Simulation summary

Calculations on Nb3Au (Pm-3n, No. 223) with revTPSS yield a vL of 5.11 km/s, a transverse sound velocity vt of 2.52 km/s and a T_Debye of 316 K. Experiment gives it a Debye temperature of 280 K (A15, calorimetric).
Calculations on chromium tetraphosphide (C2/c, No. 15) with optB88-vdW yield a vL of 8.12 km/s, a transverse sound velocity vt of 5.06 km/s and a T_Debye of 660 K.
With vdW-DF3-opt2, we obtain for tetraindium triselenide (Pnnm, No. 58) a vL of 3.03 km/s, a transverse sound velocity vt of 1.68 km/s and a T_Debye of 182 K. When In4Se3 (Pnnm) is measured, the longitudinal speed of sound is 3.15 km/s (polycrystal, ultrasonic measurement), the transverse speed of sound is 1.81 km/s (polycrystal, ultrasonic measurement) and the Debye temperature is 198 K (from elastic constants, ultrasonic pulse-echo).
Calculations on potassium blue bronze (K3Mo10O30) with vdW-DF3-opt2 yield a vL of 4.91 km/s, a transverse sound velocity vt of 2.93 km/s and a T_Debye of 367 K. In the lab, K0.30MoO3 (alloy, C2/m) shows a Debye temperature of 320 K (calorimetric, low-temperature specific heat).
Calculations on Ni2ZrSn (Fm-3m) with OFR2 yield a vL of 5.14 km/s, a transverse sound velocity vt of 2.40 km/s and a T_Debye of 320 K. When it is measured, the Debye temperature is 318 K (calorimetric, low-temperature specific heat).
With BLYP, we obtain for C15 HfZn2 (Fd-3m, No. 227) a vL of 3.96 km/s, a transverse sound velocity vt of 2.10 km/s and a T_Debye of 270 K. Measurements on it find a Debye temperature of 289 K (cubic Laves phase, MgCu2 type, polycrystal, calorimetric, at 0 K, zero field).
Calculations on Co2Al5 (P6_3/mmc, No. 194) with revPBE+D3 yield a vL of 7.77 km/s, a transverse sound velocity vt of 4.65 km/s and a T_Debye of 648 K. When it is measured, the Debye temperature is 601 K (single crystal, calorimetric, relaxation calorimetry).
Calculations on KTO (Pm-3m, No. 221) with revPBE+D3 yield a vL of 7.21 km/s, a transverse sound velocity vt of 4.27 km/s and a T_Debye of 596 K. Measurements on it find a Debye temperature of 311 K (single crystal).
Calculations on Ba4Ag3Ge20 (Pm-3n) with rev-vdW-DF2 yield a vL of 3.80 km/s, a transverse sound velocity vt of 1.93 km/s and a T_Debye of 222 K. In the lab, it shows a Debye temperature of 323 K (type-I clathrate, calorimetric, heat capacity).
With OFR2, we obtain for PtTe (R-3m, No. 166) a vL of 2.91 km/s, a transverse sound velocity vt of 1.53 km/s and a T_Debye of 174 K.
With r2SCAN+D3, we obtain for YIG (Ia-3d, No. 230) a vL of 7.17 km/s, a transverse sound velocity vt of 3.81 km/s and a T_Debye of 558 K. In the lab, it shows a longitudinal speed of sound of 7.29 km/s (garnet, 293 K), a transverse speed of sound of 3.886 km/s (garnet, cubic, 293 K, Hill average of single-crystal constants, ultrasonic pulse) and a Debye temperature of 562.4 K (garnet).
With AM05, we obtain for chalcopyrite CdGeAs2 (I-42d) a vL of 4.20 km/s, a transverse sound velocity vt of 2.31 km/s and a T_Debye of 260 K. In the lab, CdGeAs2 (I-42d) shows a longitudinal speed of sound of 3.78 km/s and a Debye temperature of 253 K (single crystal).